DFT results

[r2SCAN] TlVO2(TeO3) (Pna2_1): volume = 16 Å³ per atom
[r2SCAN] BaSiAs2 (C2/c): volume = 27 Å³ per atom
[optB86b-vdW] Al2CCl2 (R-3m): volume = 17 Å³ per atom
[r2SCAN] Pa-Pt-Zn compound PaPtZn2 (Fm-3m): volume = 18 Å³ per atom
[r2SCAN+rVV10] NaErCl4 (sodium erbium chloride) (P2/c): volume = 26 Å³ per atom
[PBE] Pt-Al compound PtAl (Cmcm): volume = 15 Å³ per atom
[r2SCAN] Ni-Ta-Ga compound Ni2TaGa (Fm-3m): volume = 13 Å³ per atom [measured: volume 13.05 Å³/atom (diffraction)]
[r2SCAN] Ce-Ir-Zn compound CeIr2Zn2 (I4/mmm): volume = 18 Å³ per atom
[r2SCAN] Sc2Mo3O12 (Pbcn): volume = 18 Å³ per atom
[r2SCAN] Co-Ni-Ga compound Co2NiGa3 (Cmmm): volume = 12 Å³ per atom
[r2SCAN] KCu3Se2 (R3m): volume = 20 Å³ per atom
[r2SCAN+rVV10] Hf-Bi compound Hf2Bi (C2/m): volume = 24 Å³ per atom
[r2SCAN] TlMgIO6 (P312): volume = 12 Å³ per atom
[r2SCAN+U] Ca2Ni2O5 (calcium nickel oxide) (C2): volume = 14 Å³ per atom
[r2SCAN] Ba2ScGaO5 (barium scandium gallium oxide) (P6_3/mmc): volume = 16 Å³ per atom
[r2SCAN] BaB2O3(OH)2 (P2/c): volume = 10 Å³ per atom [measured: volume 9.91 Å³/atom (293 K, diffraction)]
[r2SCAN] Ra2ScGaO5 (radium scandium gallium oxide) (Imma): volume = 16 Å³ per atom
[r2SCAN] Ba2Pd6Sb (C2/m): volume = 21 Å³ per atom
[r2SCAN] La2Ru2Ge2N (P-4m2), no spin: volume = 20 Å³ per atom
[r2SCAN+rVV10] Ca2InN (calcium indium nitride) (Cmcm): volume = 22 Å³ per atom [measured: volume 22.16 Å³/atom (diffraction)]
[r2SCAN+rVV10] costibite (CoSbS): volume = 17 Å³ per atom [measured: volume 17.15 Å³/atom (diffraction)]
[r2SCAN+rVV10] NiPtO4 (nickel platinum oxide) (P2/c): volume = 11 Å³ per atom
[r2SCAN] RbScO2 (P63/mmc): volume = 15 Å³ per atom [measured: volume 14.63 Å³/atom (diffraction)]
[r2SCAN+rVV10] CdP2H4 (I-42d): volume = 17 Å³ per atom
[r2SCAN] Nb2TcRhAs2 (niobium technetium rhodium arsenide) (Pmc2_1): volume = 16 Å³ per atom
[r2SCAN] Y2O2BrCl (R3m): volume = 21 Å³ per atom
[PBE0] zinc-blende CuI: volume = 28 Å³ per atom [measured: volume 27.74 Å³/atom (diffraction)]
[r2SCAN+rVV10] Pb4CdO4I2 (C2/m): volume = 23 Å³ per atom
[r2SCAN] ScTaN2 (scandium tantalum nitride) (P6_3/mmc): volume = 11 Å³ per atom
[r2SCAN] YAcAl2O6 (yttrium actinium aluminum oxide) (R32): volume = 11 Å³ per atom
[r2SCAN+rVV10] Sr2ThP2 (strontium thorium phosphide) (P-3m1): volume = 33 Å³ per atom
[r2SCAN+rVV10] chalcopyrite ZnSnSb2: volume = 31 Å³ per atom